triclinic GaAsSSe3 (space group P1) was studied in PET-OMat-S+D3(BJ) (machine-learned potential) (remark: without LO-TO splitting), where its ω_max(Γ) equals 363 cm-1.

rhombohedral Pd3HfSe5 (space group R3) was studied in GGA-PBEsol (remark: without LO-TO splitting), where its ω_max(Γ) equals 224 cm-1.

Within HSE06 hybrid DFT, Ni2PtMn (space group P4/mmm) (remark: without LO-TO splitting) is found to have an ω_max(Γ) of 251 cm-1.

1T-SiTe2 (+1% uniaxial strain along [11-20]) was studied in HSE06+D3(BJ) (remark: without LO-TO splitting), where its ω_max(Γ) equals 364 cm-1.

M'-GdTaO4 (-1% biaxial strain in the (001) plane) was studied in PET-OMat-S (machine-learned potential) (remark: without LO-TO splitting), where its ω_max(Γ) equals 788 cm-1.

WCu2 (space group I4/mmm) (on the lattice of TaCu2) was studied in GGA-PBEsol (remark: without LO-TO splitting), where its ω_max(Γ) equals 219 cm-1.

Lu6TeS12 (space group R-3) was studied in PET-OMat-S (machine-learned potential) (remark: without LO-TO splitting), where its ω_max(Γ) equals 326 cm-1.

rhombohedral Hf2W3Mn (space group R-3m) was studied in GGA-PBEsol (remark: without LO-TO splitting), where its ω_max(Γ) equals 306 cm-1.

orthorhombic Hg4ZnSe2Te3 (space group Imm2) (+4.5% shear strain between [001] and [010]) was studied in GGA-PBEsol (remark: without LO-TO splitting), where its ω_max(Γ) equals 181 cm-1.

orthorhombic W2AuPd3 (space group Pmm2) was studied in EAM (force field) (remark: without LO-TO splitting), where its ω_max(Γ) equals 175 cm-1.

monoclinic Ca2Hf3O8 (space group C2/m) was studied in r2SCAN meta-GGA (remark: without LO-TO splitting), where its ω_max(Γ) equals 661 cm-1.

Within optPBE-vdW, tetragonal BaMg2AgZn (space group I4mm) (remark: without LO-TO splitting) is found to have an ω_max(Γ) of 211 cm-1.

tetragonal Ti2CuGe (space group P4/mmm) (+1% biaxial strain in the (001) plane, other dimensions held) was studied in optB88-vdW (remark: doubtful: differences from other cells or methods may come from unequal k-meshes, smearings or other settings; without LO-TO splitting), where its ω_max(Γ) equals 291 cm-1.

rhombohedral CdZn4S3Te2 (space group R3m) was studied in HSE12s (remark: without LO-TO splitting), where its ω_max(Γ) equals 334 cm-1.

In the lab, MgS (Fm-3m) shows a highest zone-centre phonon of 240 cm⁻¹ (infrared spectroscopy). cubic MgS (space group F-43m) was studied in HSE06 hybrid DFT (remark: without LO-TO splitting), where its ω_max(Γ) equals 335 cm-1.

Within r2SCAN meta-GGA, monoclinic BaAg2SnS2Se2 (space group C2) (-2% biaxial strain in the (001) plane) (remark: without LO-TO splitting) is found to have an ω_max(Γ) of 339 cm-1.

In experiments on unstrained MoO3 (orthorhombic alpha, Pnma), the highest zone-centre phonon is 996 cm⁻¹ (300 K, micro-Raman). Within r2SCAN+rVV10, MoO3-II (space group P21/m) (+1.5% uniaxial strain along [001], other dimensions held) (remark: without LO-TO splitting) is found to have an ω_max(Γ) of 1049 cm-1.

SrCu4P2 (space group R-3m) was studied in r2SCAN meta-GGA (remark: without LO-TO splitting), where its ω_max(Γ) equals 297 cm-1.

rhombohedral Sn2HfSiO6 (space group R3) (-1% biaxial strain in the (0001) plane) was studied in rVV10 (remark: without LO-TO splitting), where its ω_max(Γ) equals 680 cm-1.

SnMoS3Te (space group P3m1) was studied in r2SCAN+rVV10 (remark: without LO-TO splitting), where its ω_max(Γ) equals 386 cm-1.

tetragonal CdSiBi2 (space group I-42d) (-1% uniaxial strain along [100]) was studied in GGA-PBEsol (remark: without LO-TO splitting), where its ω_max(Γ) equals 297 cm-1.

rhombohedral In4Ga3Sb7 (space group R3m) was studied in r2SCAN meta-GGA (remark: without LO-TO splitting), where its ω_max(Γ) equals 211 cm-1.

stannite Cu2CdSiTe4 (+1.5% biaxial strain in the (001) plane, other dimensions held) was studied in GGA-PBEsol (remark: without LO-TO splitting), where its ω_max(Γ) equals 335 cm-1.

triclinic BiTeH (space group P-1) was studied in DFT-LDA (remark: without LO-TO splitting), where its ω_max(Γ) equals 3971 cm-1.